DFT results

| Crystal | Symmetry | Functional | Result | experiment |
|---|---|---|---|---|
| Nb2Si | I4/mcm | DFT (PBE) | net magnetic moment 0.00 μB/atom | - |
| K2AuAs | Cmcm | DFT (r2SCAN) | electronic permittivity 6.62 | - |
| CaCu4Zn | P-6m2 | r²SCAN, from the Fermi surface | mean plasma frequency 6.58 eV | - |
| Zn2SeIBr | C222 | HSE06+D3 | formation energy -0.83 eV/atom | - |
| Rb2I6BrCl | P-1 | r²SCAN+rVV10 | volume 42.6 Å³/atom | - |
| K5As4 | C2/m | r²SCAN, from the optical spectrum | plasma energy of the free electrons 1.23 eV | - |
| TlInS2-II | R-3m | hybrid DFT (HSE06) | calculated least direct gap 1.90 eV | TlInS2 (monoclinic layered, C2/c): smallest direct gap = 2.28 eV (300 K, optical measurements) |
| TlSbAs4S2 | Pc | r²SCAN+rVV10 | formation energy -0.18 eV/atom | - |